DFT results

Within DFT (PBEsol), CaCo2As2 (space group I4/mmm) is found to have a volume per atom of 15.8 A^3/atom.
SnSiO4 (space group C2) was studied in PBE+D3(BJ), where its volume per atom equals 17.4 A^3/atom.
Nb2W5 (space group C2/m) was studied in PET-OMat-S (machine-learned potential), where its volume per atom equals 16.7 A^3/atom.
Within PBE+D3(BJ), InGa5N6 (space group Cm) (remark: doubtful: the cell isn't fully relaxed) is found to have a volume per atom of 12.3 A^3/atom.
Within DFT (PBEsol), In2AsSb (space group P-4m2) is found to have a volume per atom of 31.1 A^3/atom.
CSiO4 (space group P321) was studied in DFT (PBE), where its volume per atom equals 11.6 A^3/atom.
HfZrTaS6 (space group Cm) was studied in PBE+D3(BJ), where its volume per atom equals 20.4 A^3/atom.
Within PBE+D3(BJ), ZrSnS4 (space group C2/m) is found to have a volume per atom of 22.3 A^3/atom.
AlInGa2O6 (space group P-3m1) was studied in DFT (PBE), where its volume per atom equals 11.1 A^3/atom.
Nb2AsPO10 (space group P-4m2) was studied in MACE-MPA-0 (machine-learned potential), where its volume per atom equals 13.3 A^3/atom.
In2GaAlN4 (space group Pm) was studied in GFN1-xTB (tight binding), where its volume per atom equals 14.7 A^3/atom.
NaAg3Sb4Se7S (space group R3m) was studied in PET-OMat-S (machine-learned potential), where its volume per atom equals 24.4 A^3/atom.
C14 YOs2 (space group P63/mmc) was studied in DFT (r2SCAN), where its volume per atom equals 17.9 A^3/atom.
Within DFT (r2SCAN), diamond-cubic Ge (space group Fd-3m) is found to have a volume per atom of 22.9 A^3/atom. When Ge (Fd-3m) is measured, the volume is 22.63 Å³/atom (298 K, diffraction).
Within PBE+D3(BJ), yttrium oxyiodide (YOI) (space group P4/nmm) is found to have a volume per atom of 23.3 A^3/atom.
Within rigid-ion Morse (force field), SrCaTi2O6 (space group I-42m) is found to have a volume per atom of 11.7 A^3/atom.